YbSb2O4Br [P4/mmm]
functional: DFT-PBEsol
average volume per atom: 15.4 Å³ per atom

kotulskite (palladium monotelluride)
functional: DFT-PBEsol
average volume per atom: 21.0 Å³ per atom
experiment: volume 21.17 Å³/atom (diffraction)